- gallium monophosphide (GaP), thin (110)-oriented layer, slab thickness of about 10 Å: GGA-PBEsol electron affinity 4.46 eV
- beta-carborundum, silicon-site aluminum, substituted fraction x = 1/16: GGA-PBEsol substitution energy 1.80 eV
- Pt₂SSe₇Sn₂, two-dimensional crystal: revPBE (remark: doubtful: it includes the strain energy of another functional's geometry) energy of mixing from SnPtS4 and SnPtSe4 as such sheets 6.613 meV/atom
- wurtzite ZnSe (P63mc): MACE-MPA-0 (machine-learned potential) volume 23.8 Å³/atom; vs measured: volume 22.39 Å³/atom (diffraction)